First-principles data

KAg11V4O16 (Pbca) by PBE+U → lattice constant a 10.408 Å, b lattice parameter 17.406 Å, cell length c 10.767 Å
ErPt2 (Fd-3m) by PBE+D3 → lattice constant a 7.577 Å [experiment: a = 7.575 Å (diffraction)]
α-ThSi2-type LaSi2 (I41/amd) by PBEsol → lattice constant a 4.277 Å, cell length c 13.803 Å [experiment: a = 4.28, c = 13.75 Å (C_c (ThSi2 type))]
CeRhIn5 (P4/mmm) by LDA → lattice constant a 4.584 Å, cell length c 7.354 Å [experiment: a = 4.652, c = 7.544 Å (single crystal, single-crystal X-ray diffraction)]
delta-NbNi3 by optB88-vdW → lattice constant a 4.253 Å, b lattice parameter 5.108 Å, cell length c 4.548 Å [experiment: a = 4.26, b = 5.116, c = 4.565 Å (diffraction, on the paper's own axes)]
LaRu4P12 (Im-3) by PBEsol → lattice constant a 8.029 Å [experiment: a = 8.06 Å (filled skutterudite)]
B2 TmAu by r2SCAN+rVV10 → lattice constant a 3.502 Å [experiment: a = 3.516 Å (CsCl type, 298 K)]
Ni2MnIn (Fm-3m) by r2SCAN → lattice constant a 6.027 Å [experiment: a = 6.067 Å (L2_1 Heusler, cubic, 293 K, X-ray diffraction)]
ilmenite nickel(II) titanate by LDA → lattice constant a 4.947 Å, cell length c 13.335 Å [experiment: a = 5.044, c = 13.819 Å (ilmenite)]
alpha-ThC2 (C2/c) by HSE06 → lattice constant a 6.756 Å, b lattice parameter 4.182 Å, cell length c 6.730 Å, β 102.76 degrees [experiment: a = 6.691, b = 4.231, c = 6.744 Å (monoclinic C2/c, powder, on the paper's own axes)]
Pb3BiV3O12 (Cc) by rev-vdW-DF2 → lattice constant a 10.812 Å, b lattice parameter 15.286 Å, cell length c 9.358 Å, β 125.29 degrees
TiBe12 (I4/mmm) by PBEsol → lattice constant a 7.291 Å, cell length c 4.136 Å [experiment: a = 7.35 Å (Mn12Th type)]
LiTi2O4 spinel by SCAN → lattice constant a 8.368 Å [experiment: a = 8.391 Å (diffraction)]
ZrSnS3 (Pnma) by MS2 → lattice constant a 9.318 Å, b lattice parameter 3.740 Å, cell length c 13.908 Å [experiment: a = 9.188, b = 3.717, c = 13.839 Å (295 K, diffraction, on the paper's own axes)]
Gd5Si3 (P6_3/mcm) by PBEsol → lattice constant a 8.486 Å, cell length c 6.280 Å [experiment: a = 8.51 Å]
TlAsSe2 (P2_1/c) by RPBE (remark: it relaxed far from the starting structure) → lattice constant a 6.779 Å, b lattice parameter 30.912 Å, cell length c 13.623 Å, β 111.75 degrees
Cs2HgSn3S8 (P212121) by r2SCAN0 → lattice constant a 7.763 Å, b lattice parameter 12.788 Å, cell length c 18.037 Å [experiment: a = 7.667, b = 12.341, c = 17.901 Å (293 K, diffraction, on the paper's own axes)]
SrIn2O4 (Pnma) by PBE → lattice constant a 9.962 Å, cell length c 11.653 Å [experiment: a = 9.809, b = 3.265, c = 11.449 Å (diffraction, on the paper's own axes)]
CrOCl (chromium(III) oxychloride) (Pmmn) by HSE06 → lattice constant a 3.188 Å, b lattice parameter 3.860 Å, cell length c 8.748 Å [experiment: a = 3.179 Å (on the paper's own axes)]
Li2PbGeS4 (I-42m) by HSE06+D3 → lattice constant a 6.427 Å, cell length c 7.620 Å [experiment: a = 6.522, c = 7.76 Å]
chalcopyrite AgGaS2 (I-42d) by r2SCAN+rVV10 → lattice constant a 5.736 Å, cell length c 10.312 Å [experiment: a = 5.755 Å]
FeGa3 (iron trigallide) (P4_2/mnm) by optB88-vdW → lattice constant a 6.262 Å, cell length c 6.587 Å [experiment: a = 6.265, c = 6.559 Å (295 K, X-ray powder diffraction)]
Sn2P2Se6 (P21/c) by AM05 → lattice constant a 6.802 Å, b lattice parameter 7.741 Å, cell length c 11.765 Å, β 124.78 degrees [experiment: a = 6.81, b = 7.679, c = 11.706 Å (diffraction structure determination, on the paper's own axes)]
eskolaite (chromium(III) oxide) by HSE06+D3 → lattice constant a 4.919 Å, cell length c 13.523 Å [experiment: a = 4.93, c = 13.56 Å (corundum)]